{"compound": "PdSbAs", "space_group": "Pmn2_1, no. 31", "method": "DFT (PBEsol)", "remark": "without LO-TO splitting", "ω_max(Γ) [cm^-1]": 230}
{"compound": "C40 CrSi2", "space_group": "P6222", "system": "-3% biaxial strain in the (0001) plane", "method": "r2SCAN meta-GGA", "lowest Γ-point phonon frequency excluding acoustic modes (imaginary reported as negative) [cm^-1]": 214.2}
{"compound": "YLa2Ag", "space_group": "P4mm, no. 99", "system": "on the lattice of MgLa2Y", "method": "HSE06 hybrid DFT", "calculated band gap [eV]": 0.00}
{"compound": "La2BaSe3", "space_group": "P-3m1, no. 164", "system": "+2.4% shear strain between [11-20] and [0001]", "method": "HSE06 hybrid DFT", "remark": "without LO-TO splitting", "ω_max(Γ) [cm^-1]": 192}
{"compound": "NbTi5C3N3", "space_group": "P3m1, no. 156", "method": "PET-MAD-S 1.6 (machine-learned potential)", "enthalpy of formation [eV atom⁻¹]": -1.47}
{"compound": "TiRh3", "space_group": "Pm-3m", "method": "BLYP", "V/N [A^3/atom]": 14.9, "measured": "volume = 13.96 Å³/atom (diffraction)"}
{"compound": "Zn3Cd4Te7", "space_group": "R3m, no. 160", "method": "PET-OMat-S (machine-learned potential)", "enthalpy of formation [eV atom⁻¹]": -0.45}
{"compound": "Y10PN", "space_group": "P2/m, no. 10", "system": "+3% biaxial strain in the (001) plane", "method": "HSE06 hybrid DFT", "V/N [A^3/atom]": 30.8}
{"compound": "Ni5Fe3", "space_group": "P2/m, no. 10", "method": "mBEEF", "remark": "doubtful: it includes the strain energy of another functional's geometry", "enthalpy of formation [eV atom⁻¹]": -0.10}
{"compound": "Al3AuRu2", "space_group": "P4/mmm, no. 123", "method": "rSCAN", "electronic DOS in a window of about ±0.2 eV centered on the Fermi energy [states/eV per atom]": 0.209}
{"compound": "AgSc2AsSe2", "space_group": "I-4m2", "method": "PBE0", "calculated band gap [eV]": 2.61}
{"compound": "AlIn4Sb5", "space_group": "Imm2, no. 44", "method": "r2SCAN meta-GGA", "harmonic mean of the directional hole effective masses [m₀]": 0.067}
{"compound": "GaAl5Sb6", "space_group": "C222", "method": "PET-OMAD-S (machine-learned potential)", "elastic Debye temperature θD [K]": 274.1}
{"compound": "Ni4CdSc", "space_group": "F-43m, no. 216", "method": "PBEsol+DMFT", "largest screened d-shell local moment in the paramagnetic phase [Bohr magnetons]": 0.108, "largest instantaneous d-shell magnetic moment [Bohr magnetons]": 0.992, "effective mass enhancement": 1.564}
{"compound": "Ga5P3Sb2", "space_group": "R3m", "method": "HISS", "calculated band gap [eV]": 0.59}
{"compound": "GaInAg2Se4", "space_group": "I-42m, no. 121", "method": "DFT (PBEsol)", "Hill-averaged shear modulus GH [GPa]": 16.18, "Young's modulus E in the Hill approximation [GPa]": 44.35, "second-order elastic constant C11 [GPa]": 68.05, "second-order elastic constant C12 [GPa]": 50.47, "second-order elastic constant C13 [GPa]": 50.93, "second-order elastic constant C33 [GPa]": 75.08}
{"compound": "Bi4Ga4CdTe", "space_group": "R3m, no. 160", "method": "HISS+SOC", "remark": "doubtful: the gap is so narrow that the bands may be crossed or inverted", "calculated band gap [eV]": 0.11}
{"compound": "Rh9V2Ti", "space_group": "P-3m1, no. 164", "method": "HSE06 hybrid DFT", "V/N [A^3/atom]": 13.4}
{"compound": "RhNaS2", "space_group": "R-3m, no. 166", "method": "HISS", "calculated band gap [eV]": 2.79}
{"compound": "Ge3Si5", "space_group": "R3m, no. 160", "method": "r2SCAN meta-GGA", "a-axis lattice constant [Å]": 3.905, "unit-cell edge length c [Å]": 38.26, "crystallographic density Dx [g/cm3]": 3.533, "average nearest-neighbor distance ⟨dNN⟩ [Å]": 2.380}
{"compound": "wurtzite ZnO", "space_group": "P63mc", "system": "+1.6% biaxial strain in the (11-20) plane, other dimensions held", "method": "DFT (PBEsol)", "lowest Γ-point phonon frequency excluding acoustic modes (imaginary reported as negative) [cm^-1]": 90.84}
{"compound": "orthorhombic platinum monogermanide", "system": "-1.5% biaxial strain in the (100) plane", "method": "vdW-DF2", "V/N [A^3/atom]": 18.9, "measured": "unstrained PtGe (Pnma): volume = 16.08 Å³/atom (diffraction)"}
{"compound": "WCo2", "space_group": "Immm", "method": "DFT (PBEsol)", "remark": "without LO-TO splitting", "ω_max(Γ) [cm^-1]": 240}
{"compound": "Al3Ga3B2As8", "space_group": "R3m, no. 160", "method": "DFT (PBEsol)", "lowest Γ-point phonon frequency excluding acoustic modes (imaginary reported as negative) [cm^-1]": 32.92, "Tr(κL)/3 at 300 K [W/m·K]": 16.92, "κL perpendicular to c at 300 K [W/m·K]": 20.07, "κL along the c axis at 300 K [W/m·K]": 10.60, "directionally averaged lattice thermal conductivity at 300 K without isotope scattering [W/m·K]": 17.15}
{"compound": "Pb5Hg2S4Se3", "space_group": "R3m, no. 160", "method": "DFT (PBEsol)", "harmonic mean of the directional hole effective masses [m₀]": 0.392}
{"compound": "K2AgSb", "space_group": "Cmcm", "system": "-2.25% uniaxial strain along [100]", "method": "HSE06 hybrid DFT", "calculated minimum direct band gap [eV]": 1.942, "E(ε) − E(0) [meV/atom]": 2.169, "uniaxial tensile stress (negative in compression) [GPa]": -0.880}
{"compound": "BeSiP2", "space_group": "Pna2_1, no. 33", "method": "HSE06 hybrid DFT", "calculated band gap [eV]": 1.86}
{"compound": "MgMoO4 (magnesium molybdate)", "space_group": "I4_1/amd, no. 141", "method": "rVV10", "effective mass of electrons [m₀]": 1.66}
{"compound": "BaSiF6 (barium hexafluorosilicate)", "space_group": "Fm-3m, no. 225", "system": "+1.5% biaxial strain in the (001) plane", "method": "vdW-DF-cx", "V/N [A^3/atom]": 20.3, "measured": "unstrained BaSiF6 (R-3m): volume = 13.08 Å³/atom (diffraction)"}
{"compound": "SnMg4Te5", "space_group": "I4/mmm, no. 139", "method": "r2SCAN meta-GGA", "enthalpy of formation [eV atom⁻¹]": -0.82}
{"compound": "AuSc3Y3Si2", "space_group": "P-62m, no. 189", "method": "DFT (PBEsol)", "V/N [A^3/atom]": 22.4}
{"compound": "Al2InGaN4", "space_group": "Amm2", "method": "HSE06 hybrid DFT", "V/N [A^3/atom]": 11.8}